First-principles data

Task: estimate the PBEsol result for InGaN2 (P3m1) (uniaxial [1-100] strain of +1.5%).
Answer: wavenumber of the lowest-lying optical phonon at the Brillouin zone centre (negative if imaginary) 105.5 cm^-1

Q: What does SevenNet-l3i5+D3(BJ) (machine-learned potential) give for an isolated sheet of Al2SeS?
A: The wavenumber of the lowest-lying optical phonon at the Brillouin zone centre (negative if imaginary) is 56.45 cm^-1.

Q: What does PET-OMAD-S (machine-learned potential) give for Hg2Ge2N3Cl3 (R3)?
A: The wavenumber of the lowest-lying optical phonon at the Brillouin zone centre (negative if imaginary) is 24.62 cm^-1.

Q: What does PET-OMat-S (machine-learned potential) give for L10 FePd (pressure: 2.5 GPa)?
A: The wavenumber of the lowest-lying optical phonon at the Brillouin zone centre (negative if imaginary) is 200.6 cm^-1.

Task: estimate the r2SCAN result for TiO2 (Pnma).
Answer: wavenumber of the lowest-lying optical phonon at the Brillouin zone centre (negative if imaginary) 41.10 cm^-1, average electronic part of the relative permittivity 4.009 and long-wavelength index of refraction (isotropic average) 2.002
When TiO2 (P42/mnm) is measured, the electronic permittivity is 6.34 (average over crystal directions). When TiO2 (phase not stated) is measured, the refractive index is 2.7 (in the visible).

Q: What does PET-OMat-S+D3(BJ) (machine-learned potential) give for LuAgSeTe (R3m)?
A: The wavenumber of the lowest-lying optical phonon at the Brillouin zone centre (negative if imaginary) is 54.41 cm^-1.

Task: estimate the PET-OMat-S (machine-learned potential) result for HfTi2NiSi4 (Pm).
Answer: wavenumber of the lowest-lying optical phonon at the Brillouin zone centre (negative if imaginary) 98.13 cm^-1

Q: What does PET-OMAD-S+D3(BJ) (machine-learned potential) give for Al4TeSeS2 (P3m1)?
A: The wavenumber of the lowest-lying optical phonon at the Brillouin zone centre (negative if imaginary) is 30.02 cm^-1.

Task: estimate the r2SCAN result for anatase-type SnO2 (+2.4% isotropic strain within the (001) plane).
Answer: wavenumber of the lowest-lying optical phonon at the Brillouin zone centre (negative if imaginary) 146.5 cm^-1, average electronic part of the relative permittivity 3.848 and long-wavelength index of refraction (isotropic average) 1.962
When unstrained SnO2 (P42/mnm) is measured, the electronic permittivity is 4.1 (approximate value). When unstrained SnO2 (tetragonal, P42/mnm) is measured, the refractive index is 1.996 (at 589 nm).

Task: estimate the MACE-MPA-0 (machine-learned potential) result for HfZrNb2O8 (Amm2).
Answer: wavenumber of the lowest-lying optical phonon at the Brillouin zone centre (negative if imaginary) 51.95 cm^-1

Task: estimate the MACE-MPA-0 (machine-learned potential) result for BaSrPb2O6 (P4/mmm).
Answer: wavenumber of the lowest-lying optical phonon at the Brillouin zone centre (negative if imaginary) -83.23 cm^-1

Q: What does LDA give for InTe (P63/mmc) (in the unit cell of InSe)?
A: The wavenumber of the lowest-lying optical phonon at the Brillouin zone centre (negative if imaginary) is 17.42 cm^-1.